Task: estimate the HSE06 result for Ba2LaTaO6 (space group R-3) (remark: doubtful: the cell's symmetry or starting geometry may have kept it from a lower structure).
Answer: calculated bandgap 5.17 eV

Q: What does r2SCAN give for Ba$_2$Pt$_4$In$_3$Ga (space group P$\bar{4}$m2)?
A: The ΔH$_f$ is -0.79 eV atom⁻¹.

Task: estimate the LDA result for Co$_2$N (space group Pnnm).
Answer: V/N 8.6 Å3/atom
As measured, it has a volume of 9.52 Å³/atom (diffraction).

Task: estimate the LDA result for NbCo$_4$Pt (space group F$\bar{4}$3m) (+3% biaxial strain in the (001) plane, other dimensions held).
Answer: average DOS within approximately ±0.2 eV of the Fermi level 1.746 states/eV per atom, DOS spin polarization near E$_F$ -64.01 %, maximum atom-resolved spin moment 1.145 μ_B, magnetocrystalline anisotropy energy (positive for an easy axis) 0.110 meV per atom, E$_{MCA}$/V (easy axis positive) 1.430 MJ/m³ and orbital part of the moment on the most strongly magnetic element 0.054 μ_B

Q: What does OFR2 give for ScNi$_4$Zn (space group F$\bar{4}$3m)?
A: The average DOS within approximately ±0.2 eV of the Fermi level is 0.606 states/eV per atom.

Q: What does rigid-ion Morse (force field) give for CaTiGe2O7 (space group C2)?
A: The softest optical mode frequency at q = 0 (negative if unstable) is -53.39 cm⁻¹.

Q: What does PBEsol give for D022 VPt$_3$ (space group I4/mmm) (+2.4% biaxial strain in the (001) plane, other dimensions held)?
A: The average DOS within approximately ±0.2 eV of the Fermi level is 0.983 states/eV per atom, the average v$_F$ is 2.873 10⁵ m/s, the DOS spin polarization near E$_F$ is 30.76 %, the maximum atom-resolved spin moment is 0.557 μ_B, the strain-induced change in total energy is 29.38 meV per atom and the average in-plane stress (σ$_{xx}$ + σ$_{yy}$)/2 (tensile > 0) is 12.98 GPa.
When unstrained VPt3 (phase not stated) is measured, the ordered moment is 1 μB (for V, 1.7 K, atomically ordered).

Q: What does TASK give for Ge3Ga2Te6 (space group R-3m)?
A: The average DOS within approximately ±0.4 eV of the Fermi level is 0.298 states/eV per atom.

Q: What does HSE06 give for RhCo$_2$Pt$_2$Al$_5$ (space group P4/mmm) (remark: doubtful)?
A: The bulk modulus is 171 GPa.

Task: estimate the CHGNet 0.3.0 (machine-learned potential) result for U$_3$O$_8$ (space group Cmmm) (+2.25% biaxial strain in the (010) plane).
Answer: V/N 15.9 Å3/atom
Measurements on unstrained U3O8 (C222) find a volume of 15.08 Å³/atom (diffraction).

Q: What does r2SCAN give for Cu$_2$HgSnSe$_2$Te$_2$ (space group P1) (P1 order with 50% unlike pairs)?
A: The calculated density is 6.472 g/cm^3, the average nearest-neighbour interatomic distance is 2.502 Å, the unit-cell edge length a is 7.337 Å, the lattice parameter b is 7.433 Å and the cell parameter along the c axis is 8.560 Å.

Task: estimate the TPSS result for GeSiC$_2$ (space group Pmm2).
Answer: V/N 11.8 Å3/atom

Task: estimate the HSE06 result for BaMgIn$_3$ (space group I$\bar{4}$m2) (at 1 GPa).
Answer: average DOS within approximately ±0.2 eV of the Fermi level 0.255 states/eV per atom

Task: estimate the PBEsol result for alpha-ThSi2-type LaSi$_2$.
Answer: average DOS within approximately ±0.2 eV of the Fermi level 0.515 states/eV per atom

Task: estimate the sX-LDA result for rock-salt AlP (space group Fm$\bar{3}$m).
Answer: average DOS within approximately ±0.2 eV of the Fermi level 0.276 states/eV per atom and average v$_F$ 7.477 10⁵ m/s

Q: What does r2SCAN give for Nb3VAu2 (space group Pm)?
A: The calculated bandgap is 0.00 eV.

Q: What does PBEsol give for CrCdO6I (space group P-31c) (spins ferromagnetic)?
A: The net magnetization is 0.33 μB per atom.

Q: What does TASK give for Al3Ga3S6TeSe2 (space group Cm)?
A: The directionally averaged hole effective mass (harmonic mean) is 0.793 m0.

Q: What does r2SCAN give for Zr$_3$TiAs$_4$ (space group P3m1) (at 7.5 GPa)?
A: The volumetric strain is -5.245 %.

Q: What does PBEsol give for ZrPd$_5$Ga (space group P4/mmm) (+2% uniaxial strain along [001], other dimensions held)?
A: The calculated bandgap is 0.00 eV.

Q: What does LDA give for CdTe (space group I4/mmm)?
A: The calculated bandgap is 0.00 eV.
As measured, CdTe (phase not stated) has a band gap of 1.5 eV (rounded value).

Q: What does PBEsol give for Sr$_2$Os$_4$GeP$_3$ (space group Amm2) (at 12 GPa)?
A: The V/N is 16.2 Å3/atom.

Q: What does r2SCAN+D3(BJ) give for C$_{18}$H$_{18}$Cl$_2$N$_2$O$_2$ (space group P$\bar{1}$) (-3% biaxial strain in the (010) plane)?
A: The unit-cell edge length a is 4.075 Å, the lattice parameter b is 8.919 Å, the cell parameter along the c axis is 11.48 Å, the calculated density is 1.539 g/cm^3, the average nearest-neighbour interatomic distance is 1.138 Å and the min. Cl–1NN distance is 1.741 Å.
In experiments on C18H18Cl2N2O2 (P-1), a = 4.488, b = 8.785, c = 11.987 Å (295 K, on the paper's own axes).

Task: estimate the EAM (force field) result for Fe$_7$Pt (space group I4/mmm).
Answer: bulk modulus 204 GPa

Task: estimate the PBEsol result for TaZr$_4$W$_5$ (space group P4/mmm).
Answer: average DOS within approximately ±0.2 eV of the Fermi level 1.375 states/eV per atom, Hill-averaged shear modulus G$_H$ 46.23 GPa, Young's modulus E in the Hill approximation 128.2 GPa, stiffness matrix element C11 250.1 GPa, stiffness matrix element C12 166.9 GPa and stiffness matrix element C13 152.0 GPa

Q: What does r2SCAN give for MgZrAu (space group P4/nmm)?
A: The calculated density is 8.587 g/cm^3, the average nearest-neighbour interatomic distance is 2.868 Å, the unit-cell edge length a is 3.343 Å, the cell parameter along the c axis is 10.81 Å and the mean Au-site bond distance (CN = 12) is 3.041 Å.

Q: What does HSE06+D3(BJ) give for C$_2$H$_6$Cl$_2$SO (space group P2$_1$)?
A: The calculated minimum direct band gap is 3.734 eV.

Q: What does PBEsol give for MgTaCu$_4$ (space group F$\bar{4}$3m) (-0.75% biaxial strain in the (001) plane)?
A: The V/N is 13.4 Å3/atom.

Task: estimate the PBEsol result for FeRh$_2$S$_4$ (space group P$\bar{1}$) (-1% uniaxial strain along [001]).
Answer: distance from sulfur to the furthest atom in its first coordination sphere 2.484 Å and mean lateral strain ε$_{lat}$ 0.205 %

Q: What does rSCAN give for LiH3NBr (space group P21)?
A: The CBM effective mass is 0.43 m0.

Q: What does MACE-MPA-0 (machine-learned potential) give for SrLi$_2$Pd (space group Cmcm)?
A: The Hill-averaged shear modulus G$_H$ is 14.67 GPa, the Young's modulus E in the Hill approximation is 37.05 GPa, the Poisson's ratio (Hill) is 0.262, the v$_L$ (polycrystal) is 3.571 km s⁻¹, the transverse sound velocity v$_t$ of the polycrystalline aggregate is 2.027 km s⁻¹ and the Debye temperature from elastic wave velocities is 232.1 K.

Task: estimate the r2SCAN result for Cd$_2$ZnWO$_6$ (space group P2$_1$/c) (+3% shear strain between [001] and [010]) (remark: doubtful).
Answer: directionally averaged hole effective mass (harmonic mean) 0.739 m0